Computed values

Compound; Space group; Theory; Result; measured
CaAu; P2_1/m, monoclinic; DFT (PBE); "density 7.64 g/cm³; cohesive energy 3.30 eV/atom; states at Fermi level 0.45 per eV per atom"; -
Si: silicon with 3 B added and 2 Si removed, in charge state −1, structure 1fcb0b; -; our DFT code (PBEsol); energy from the start -1.05 eV; -
Cs2Li3TlO4; Ibam, orthorhombic; r2SCAN meta-GGA; formation energy -1.50 eV/atom; -
Cl–Si(O)(O)–O–Si(NH)–H dimers at +1% strain; -; VASP (PBE, half hole); "O 1s shift -0.30 eV; Si 2p shift of the right atom 1.28 eV"; -
LaTiGe; I4/mmm, tetragonal; r²SCAN+rVV10; "largest atomic moment 1.03 μB; magnetisation 0.33 T; size of the spin polarisation at Fermi level 49 %; lead of parallel spins over the best other order 62 meV per magnetic atom"; -
Cu3Pd in the L1_2 structure at palladium richness 0.8; -; VASP (PBEsol); "mean surface energy 1.66 J/m²; mean surface stress 1.70 N/m"; -
CN|Ge4|H with 4.5×10¹² electrons per cm²; -; our DFT code (LDA, rigid bands); "Stark shift of the gap -11 meV; gate voltage -3.70 V; capacitance-equivalent thickness 2.41 nm"; -
YIrGe2; Immm; r2SCAN meta-GGA; net magnetic moment 0.00 μB/atom; -
YRhP; P2_13, cubic; r2SCAN meta-GGA; energy above competing phases 17 meV/atom; -
cubic lead scandium niobate; -; HSE06 hybrid DFT; theoretical least direct gap 3.65 eV; Pb2ScNbO6 (alloy, Pm-3m): band gap = 3.2 eV (optical absorption edge)
B2S2O9; C2, monoclinic; r²SCAN+D4; "exfoliation energy 12.5 meV/Å²; exfoliation energy without the dispersion term 2.3 meV/Å²"; -
RaPdAs (210); P2_13, cubic; r2SCAN meta-GGA; work function 2.89 eV; -
Cu9Mg7Al9Te25; P1, triclinic; r2SCAN meta-GGA; net magnetic moment 0.00 μB/atom; -
Y5Pd2Tl; I4/mcm, tetragonal; r2SCAN meta-GGA; formation energy -0.62 eV/atom; -
Hg4In3Ga5S16; I-4, tetragonal; HSE06 hybrid DFT; theoretical band gap 2.44 eV; -
LaOs2B2; Fddd, orthorhombic; r2SCAN meta-GGA; volume 15.4 Å³/atom; -